Calculated properties

formula	symmetry	functional	result	measured
zircon-type LuVO4	I4_1/amd	r2SCANh	calculated minimum direct band gap 4.25 eV; theoretical density 6.32 g/cm³; energy relative to competing phases -206 meV atom⁻¹	band gap 3.8 eV (single crystal), density 6.266 g/cm³ (zircon-type, single crystal, 296 K, X-ray density, single-crystal X-ray diffraction)
GaAl4Sb5	Imm2	HSE06	calculated minimum direct band gap 1.79 eV; calculated band gap with SOC 1.35 eV	Al0.8Ga0.2Sb (alloy, F-43m): band gap 1.49 eV (300 K, cast ingot, p-type 8.6e17 to 2.8e18 cm-3, optical)
ordered AgIn0.5Ga0.5O2	P-3m1	HSE06	calculated minimum direct band gap 2.76 eV; calculated band gap with SOC 1.75 eV; theoretical density 7.19 g/cm³; energy relative to competing phases 48 meV atom⁻¹	-
AgBiP2Se6	R-3	HSE06	calculated minimum direct band gap 2.06 eV	smallest direct gap 1.67 eV (at 20 K, by thermoreflectance, on a thin flake)
Ge2Te3	P-1	HSE06	calculated minimum direct band gap 1.30 eV	-
CoSeCl	C2/m	HSE06	calculated minimum direct band gap 2.43 eV	-
ordered Ta0.5Nb0.5O2	P2_1	HSE06	calculated minimum direct band gap 1.49 eV	-
SrCuScTe3	Cmcm	HSE06	calculated minimum direct band gap 1.24 eV	-